* Y2Sc2Te3Se2S2 (P-1): r2SCANh calculated band gap E_g 0.87 eV
* Gd3Au5O12 (P-1): HSE06 calculated band gap E_g 3.07 eV
* BaMgSn2Te2O12 (P312): HSE06 calculated band gap E_g 4.29 eV
* NaBi3S5 (C2/m): r2SCAN+rVV10 calculated band gap E_g 1.11 eV
* DyZrB4 (P6/mmm): r2SCAN (remark: 4f levels left out) calculated band gap E_g 0.00 eV
* α-lithium metaborate: an optimally tuned hybrid calculated band gap E_g 9.67 eV [experiment: optical gap = 7.56 eV (vacuum-UV transmission cutoff)]
* ordered Sn0.75Ge0.25 (Pmn21): r2SCAN calculated band gap E_g 0.00 eV
* Cs6AuCd (Amm2): r2SCAN+rVV10 calculated band gap E_g 0.00 eV
* Ca3SnSe2S2 (P4/mmm): HSE06 calculated band gap E_g 0.20 eV
* CuAu2O4 (I41/a): HSE06 calculated band gap E_g 2.21 eV
* HfSeS (P3m1): r2SCAN+D4 calculated band gap E_g 1.06 eV
* CdTi3O7 (Cc): HSE06 calculated band gap E_g 4.44 eV
* Mg2HgAs2 (I41/acd): r2SCAN calculated band gap E_g 0.47 eV
* distrontium stannate (Cmce): r2SCAN calculated band gap E_g 3.67 eV [experiment: optical gap = 4.6 eV (roughly, at an unstated temperature, by optical absorption)]
* K2Sc2Se3 (R-3m): r2SCAN calculated band gap E_g 0.00 eV
* KB15N15(N3) (Pm): HSE06 calculated band gap E_g 4.87 eV
* β′-molybdic oxide: HSE06 calculated band gap E_g 2.75 eV [experiment: MoO3 (Pnma): band gap = 2.9 eV]
* Lu3HfV3OsB16 (Pm): HSE06 calculated band gap E_g 0.00 eV
* PtVO4 (P-421m): r2SCAN+U calculated band gap E_g 0.97 eV
* Y3Ge6N11 (P4bm): r2SCANh calculated band gap E_g 3.99 eV
* aluminium monosulfide (R3m): HSE06+D3 calculated band gap E_g 2.08 eV
* AlGeTe (R-3m): HSE06 calculated band gap E_g 1.26 eV
* Rb3Ba2W2O8(AsO4) (P1): r2SCAN0 calculated band gap E_g 6.35 eV
* PtHfO4 (P2/c): HSE06 calculated band gap E_g 2.72 eV
* ordered Ba0.2Ca0.8Se (R-3m): r2SCAN+rVV10 calculated band gap E_g 2.16 eV
* SrGaP (Pnma): HSE06 calculated band gap E_g 0.74 eV
* Ca5Sb2Te2 (Cmce): r2SCAN+rVV10 calculated band gap E_g 0.99 eV
* ZnInPS (R3m): HSE06 calculated band gap E_g 1.70 eV
* BiScO4 (Cmmm): r2SCAN calculated band gap E_g 0.74 eV
* pyrite-type tin(IV) oxide (Pa-3): HSE06 calculated band gap E_g 2.68 eV [experiment: SnO2 (phase not stated): band gap = 3.5 eV (approximate value, undoped n-type)]
* ZnBe7O8 (C2): r2SCAN calculated band gap E_g 6.30 eV
* Sc2Mo3O12 (Pbcn): an optimally tuned hybrid with spin-orbit coupling calculated band gap E_g 6.21 eV